* BaSr₂Zn₃ (P4/mmm, No. 123): r²SCAN absorption of a small sphere in water (400 to 700 nm) 39 μm²/μm³, absorption of a small sphere in water (700 to 1350 nm) 6.8 μm²/μm³
* AgCl₄Fr₂ (P4/mmm, No. 123): r²SCAN+rVV10 energy of formation -1.55 eV/atom
* AsSTb (Pnma, No. 62): r²SCAN nearest neighbours (As–As) 2.53 Å, nearest neighbours (Tb–S) 2.80 Å
* C16H16N2O4S (P21): r²SCAN+rVV10 energy of formation -0.14 eV/atom
* Ag₆Ge₂Sr (P4/mmm, No. 123): r²SCAN mean Bader basin volume (Sr) 19.1 Å³, mean Bader basin volume (Ag) 19.1 Å³, mean Bader basin volume (Ge) 22.0 Å³
* La₂Te (I4/mmm, No. 139): r²SCAN+rVV10 elastic constant (C11) 90.0 GPa, elastic constant (C12) 50.6 GPa, elastic constant (C13) 36.3 GPa, elastic constant (C33) 98.4 GPa, elastic constant (C44) 23.7 GPa, elastic constant (C66) 52.2 GPa
* Br₆NaSr₂Tl (R3, No. 146): r²SCAN+rVV10 mean Bader charge (Na) 0.88 e, mean Bader charge (Tl) 0.68 e, mean Bader charge (Sr) 1.60 e, mean Bader charge (Br) -0.79 e
* Mg2CuGa (P21/m): r²SCAN states at the Fermi level per eV per atom of its element (Cu 3d) 0.065, states at the Fermi level per eV per atom of its element (Ga 4s) 0.056, states at the Fermi level per eV per atom of its element (Ga 4p) 0.51
* MgMnSn (P4/nmm): r²SCAN net moment 0.00 μB/atom
* DyIrSi (Pnma, No. 62): r²SCAN volume 17.8 Å³/atom; vs experimental value: volume 17.72 Å³/atom (diffraction)
* O₃SiZn (Ibam, No. 72): r²SCAN shifted to the HSE06 gap refractive index at long wavelengths 1.63, electronic permittivity 2.65, refractive index at 589 nm 1.64, birefringence at long wavelengths 0.061, birefringence at 589 nm 0.063, Abbe number 66; vs experimental value: O3SiZn (amorphous): refractive index 1.65 (at 589 nm)
* Li5MnBr8 (Cmmm): r²SCAN+U volume 23.4 Å³/atom